Q: What does r²SCAN give for Nb2TaAsO10 in #6?
A: The calculated band gap is 0.69 eV.

Q: What does PBEsol give for a freestanding sheet of Ga2TeSe (-1% in-plane uniaxial strain perpendicular to the shortest lattice vector) (remark: without LO-TO splitting)?
A: The highest zone-center phonon frequency is 298 cm-1.

Q: What does SevenNet-0 (machine-learned potential) give for NaLaZr2O6 in Cm (remark: without LO-TO splitting)?
A: The highest zone-center phonon frequency is 744 cm-1.

Task: estimate the PET-OMat-S (machine-learned potential) result for Au3Cl2Br in #71.
Answer: lowest optical phonon at the zone centre (negative if imaginary) -178.2 cm⁻¹

Task: estimate the PBEsol result for MnCoNi in P3m1 (-1.5% biaxial strain in the (0001) plane).
Answer: strain normal to the (0001) plane 0.637 %

Task: estimate the PBE result for FeHf5Sb2 in #140.
Answer: volume 20.7 Å³/atom

Q: What does PBE give for MoVTa2P4 in #6?
A: The formation energy is -0.75 eV/atom.

Q: What does r2SCAN+rVV10 give for a freestanding sheet of GeSc2Se2Te2 (remark: doubtful: the gap is so narrow that the bands may be crossed or inverted)?
A: The calculated band gap is 0.08 eV.

Experimentally, unstrained WO3 (P21/c) has a band gap of 2.8 eV (approximate).
Task: estimate the HSE06@PBE result for cubic tungstic oxide ((110) in-plane biaxial strain of -3%, no out-of-plane cell relaxation).
Answer: calculated band gap 2.16 eV

Task: estimate the WC result for MoWTe4 in #187 (ε_biax = +3% in the (0001) plane).
Answer: mean electron effective mass 0.73 m_e

Task: estimate the PBE0@PBE result for GeSiO4 in Cmmm (-1.5% biaxial strain in the (001) plane).
Answer: calculated band gap 6.05 eV

Task: estimate the HSE06 result for MnCdTe2 in #8.
Answer: largest spin moment on one atom 4.423 μB

Q: What does PBE give for Li3NaC2O6 in #12 (at 4 gigapascals)?
A: The longest distance from O to its first shell of neighbours is 1.303 Å and the change in volume is -15.53 %.

In the lab, unstrained CuScO2 (3-layer polytype, R-3m) shows an optical gap of 3.88 eV (powder, UV-vis absorption spectra).
Q: What does PBE give for hexagonal delafossite copper scandium oxide (ε_biax = -2% in the (0001) plane)?
A: The calculated smallest direct gap is 2.324 eV.

Q: What does r²SCAN give for a sheet of GeBi2Te4 (+2% uniaxial strain along a shortest lattice vector, other dimensions held)?
A: The mean electron effective mass is 0.11 m_e.

Q: What does MACE-MPA-0 (machine-learned potential) give for a freestanding sheet of MoWSe4 (in-plane εxx = εyy = +4%)?
A: The energy relative to the unstrained cell is 42.71 meV/atom and the mean in-plane stress, positive in tension is 4.776 N/m.